Within r²SCAN, Pd3Ag (Pm-3m) (-1.5% biaxial strain in the (001) plane) is found to have a density of states within about 0.2 eV of the Fermi level of 0.984 states/eV per atom, an energy relative to the unstrained cell of 3.539 meV/atom and a mean in-plane stress, positive in tension of -2.492 GPa.
Within r²SCAN, Al2Zr6P (P-62m) is found to have a density of states within about 0.2 eV of the Fermi level of 0.901 states/eV per atom.
Within HSE06, Mg4TeS3 (P-43m) is found to have a theoretical band gap of 2.9 eV.
MoSrBa2O6 (Fm-3m) was studied in r²SCAN (remark: doubtful), where its hole mass (harmonic mean over directions) equals 1.978 m_e.
V2Ga (I4/mmm) was studied in r²SCAN, where its density of states within about 0.2 eV of the Fermi level equals 0.841 states/eV per atom, its mean Fermi velocity equals 2.878 10⁵ m/s, its Drude plasma energy (mean over directions) equals 4.038 eV, its Drude plasma energy (in the basal plane) equals 4.714 eV, its resistivity times mean free path, ρλ (mean over directions) equals 10.23 10⁻¹⁶ Ω m² and its resistivity times mean free path, ρλ (in the basal plane) equals 7.461 10⁻¹⁶ Ω m².
Within PET-OMAD-S (machine-learned potential), In2ScYN4 (P4mm) (remark: without LO-TO splitting) is found to have a highest zone-center phonon of 614 cm⁻¹.
Within r²SCAN, CuMg2 (P6_3/mmc) (in the Mg2Pd lattice) is found to have a mean distance to the nearest neighbour of 2.718 Å and a mean distance from the Cu site to its 11 nearest neighbours of 2.882 Å.
Experimentally, InP (zinc blende, F-43m) has a highest zone-centre phonon of 305 cm⁻¹ (single crystal, 300 K, Raman scattering). wurtzite indium phosphide (P6_3mc) was studied in r²SCAN (remark: without LO-TO splitting), where its highest zone-center phonon equals 332 cm⁻¹.